Calculated properties

compound  space group  system  theory  remark  result  measured
chalcopyrite CdGeAs$_2$  -  (110) surface plane, 4.2 Å thick film  r²SCAN+D3(BJ)-ATM  -  electron affinity (EA) 4.4 eV  -
HfTiSi2  Pmn21  (100) surface, 9.2 Å film  vdW-DF-cx  -  work function Φ 3.5 eV  -
monoclinic niobium zirconium titanium silicide (NbZrTi$_2$Si$_4$)  Pm  Ge$_{\mathrm{Si}}$ (site 1 of 4), with 12.5% germanium  PBEsol  -  unit-cell edge length a 5.084 Å; lattice parameter b 3.683 Å; c 6.625 Å; doped-site bond distance d$_{avg}$, averaged over the 9 nearest neighbours 2.639 Å; relative change in mean atomic volume 0.922 %  -
zinc-blende ZnS  F$\bar{4}$3m  (110) surface plane, 5.7 Å thick film  PBEsol  -  ⟨d$_{NN}$⟩ 2.267 Å; slab thickness between the outermost nuclei 4.046 Å; minimum interatomic distance 2.244 Å  -
trigonal AlInAsSb  P3m1  Ge$_{\mathrm{Sb}}$, 1-in-9 replacement  LDA  -  unit-cell edge length a 4.224 Å; c 7.098 Å; doped-site bond distance d$_{avg}$, averaged over the 4 nearest neighbours 2.518 Å; relative change in mean atomic volume -1.514 %  -
monoclinic ScYSi$_2$O$_7$  C2  Al$_{\mathrm{Si}}$, 1-in-6 replacement  PET-OMat-S (machine-learned potential)  -  substitution energy 1.7 eV  -
monoclinic tin platinum sulfide (SnPtS$_4$)  C2/m  -  PET-OMat-S+D3(BJ) (machine-learned potential)  -  Hill shear modulus 27.66 GPa; E$_{VRH}$ 68.55 GPa; ν$_H$ 0.239  -
Ga3Al2As5  Imm2  (100) surface, 8.1 Å film  LDA  doubtful: it includes the strain energy of another functional's geometry  E$_{surf}$ 0.8 J/m2  -
rhombohedral Sn$_4$S$_7$Se  R3m  neutral V$_{\mathrm{S}}$ (site 3 of 3), relative to the pure elements, supercell of 24 atoms  PBE+D3  doubtful: it includes the strain energy of another functional's geometry  energy of formation 1.7 eV  -
orthorhombic intermetallic PtSn$_4$  Ccce  -  PW91  -  average DOS within approximately ±0.2 eV of the Fermi level 0.307 states/eV per atom  -
monoclinic Sb$_4$SeTe$_5$  C2/m  2D sheet, N = 2 layers  LDA  -  VBM depth below vacuum 5.1 eV  -
cubic intermetallic Sr$_2$CdHg  Fm$\bar{3}$m  -  PBE  -  volume 33 A^3/atom  -
Th2Ag  I4/mcm  (101) surface, 11.3 Å film  r²SCAN+SOC  doubtful: it includes the strain energy of another functional's geometry  E$_{surf}$ 1.3 J/m2  -
cubic intermetallic CoCuAl  F$\bar{4}$3m  -  SevenNet-l3i5 (machine-learned potential)  -  minimum optical phonon frequency ω$_{min}$ at the Γ point (imaginary modes negative) 244.9 1/cm  -
BAlN$_2$  -  film, in (11$\bar{2}$0) orientation,, roughly 9 angstroms thick, using the ordered phase's crystallographic axes  PBE0@PBE  -  VBM depth below vacuum 6.4 eV  -
Al4P3As  Amm2  -  B3LYP  -  calculated largest eigenvalue gap in the neighborhood of the Fermi level 2.725 eV; calculated HOMO-LUMO energy gap ΔE$_{HL}$ 2.725 eV  -
rhombohedral tin silicide (SnSi$_3$)  R3m  -  SCAN  -  calculated largest eigenvalue gap in the neighborhood of the Fermi level 0.400 eV; calculated HOMO-LUMO energy gap ΔE$_{HL}$ 0.400 eV  -
tantalum molybdenum nitride (TaMoN$_2$)  -  film, in (10$\bar{1}$0) orientation,, thickness ~8 Å, P replacing the outermost N atoms  PBEsol  -  average DOS within approximately ±0.2 eV of the Fermi level 0.592 states/eV per atom  -
hexagonal hafnium zirconium nitride (HfZrN$_2$)  P$\bar{6}$m2  (11$\bar{2}$0) surface plane, 7.9 Å thick film  PBEsol  doubtful: it includes the strain energy of another functional's geometry  E$_{surf}$ 2.8 J/m2  -
trigonal HfSTe  P3m1  2D sheet, N = 3 layers  PBE+D3(BJ)  -  average DOS within approximately ±0.2 eV of the Fermi level 0.227 states/eV per atom  -
trigonal indium gallium aluminum nitride (In$_2$GaAlN$_4$)  P3m1  (11$\bar{2}$0) surface plane, 8.4 Å thick film  LDA  -  VBM depth below vacuum 5.7 eV  -
hexagonal BN  P$\bar{6}$m2  2D sheet, N = 3 layers  LDA  -  calculated VBM–CBM gap 4.3 eV  BN (P-6m2): optical gap = 5.83 eV (film, 1 layer, UV-vis absorption)
tetragonal PbLi$_2$GeSe$_4$  I$\bar{4}$  -  HSE06@PBE  -  calculated largest eigenvalue gap in the neighborhood of the Fermi level 1.252 eV; calculated HOMO-LUMO energy gap ΔE$_{HL}$ 1.252 eV  -
VMoO2  P-3m1  -  PBEsol  doubtful  calculated VBM–CBM gap 0.0 eV  -